As2OSeS (P1), biaxial ε∥ = -0.8%, (010) plane by r²SCAN+D3(BJ) -> lowest q = 0 optical phonon frequency ν_opt (minus sign if imaginary) 47.40 cm⁻¹
Cu4TiTe4 (I-42m) by AM05 -> direction-averaged hole mass mh (harmonic mean) 0.791 m_e
HgZnSe2 (P-4m2), at a pressure of 4.5 GPa by N12-SX -> theoretical E_gap 1.05 eV
Al2B2P3As (P3m1), under +1.5% shear between [0001] and [11-20] by PBEsol (remark: without LO-TO splitting) -> highest-frequency Γ mode without LO–TO splitting 711 cm⁻¹
fluorite-type platinum dialuminide, under +1.12% shear between [001] and [110] by r²SCAN+rVV10 -> density of states within about 0.2 eV of the Fermi energy 0.377 states/eV per atom, avg. Fermi velocity vF 10.35 10⁵ m/s, strain energy per atom 0.376 meV per atom, shearing stress 0.599 GPa
strontium fluorotitanate (SrTiF6) (R-3m) by r²SCAN -> static dielectric constant 14.5
Hf2Co (I4/mcm) by r²SCAN -> mass density 12.94 g cm⁻³, average nearest-neighbor distance ⟨dNN⟩ 2.676 Å, a-axis length 6.221 Å, c-axis length 5.516 Å, average Hf-site bond length (15 nearest neighbors) 3.131 Å
Na2CaSnSTe3 (Cm), +1% biaxial strain in the (100) plane by PBEsol -> lowest q = 0 optical phonon frequency ν_opt (minus sign if imaginary) 26.85 cm⁻¹
TiNbSn2As2 (P4mm) by PBEsol -> theoretical E_gap 0.00 eV
Mg4HgTe5 (R3m) by HSE06 -> formation energy from the elements -0.89 eV per atom
MgLa2SnO6 (R-3) by HSE06 -> mass density 6.684 g cm⁻³, average nearest-neighbor distance ⟨dNN⟩ 2.114 Å, a-axis length 5.700 Å, c-axis length 13.69 Å, average Sn-site bond length (6 nearest neighbors) 2.047 Å
V3Mo2 (R-3m), at 3 GPa by HSE06 -> density of states within about 0.2 eV of the Fermi energy 0.548 states/eV per atom
Sn3S2Se4 (P3m1) by optB88-vdW -> lowest q = 0 optical phonon frequency ν_opt (minus sign if imaginary) 20.83 cm⁻¹
Ga3AlSb4 (Pm) by r²SCAN -> volume per atom 29.0 A^3/atom
Na3AlAs2 (Ibam) by r²SCAN -> a-axis length 6.899 Å, b-axis lattice constant 13.60 Å, c-axis length 6.159 Å, mass density 2.826 g cm⁻³, average nearest-neighbor distance ⟨dNN⟩ 2.717 Å, mean interatomic distance between arsenic and its 2 nearest neighbouring atoms 2.510 Å [lab value: a = 6.895, b = 13.604 Å (diffraction, on the paper's own axes), density = 2.8 g/cm³ (orthorhombic, calculated from lattice parameters, X-ray)]
Mo2WAl9 (Fmmm) by PBEsol -> lowest q = 0 optical phonon frequency ν_opt (minus sign if imaginary) -46.91 cm⁻¹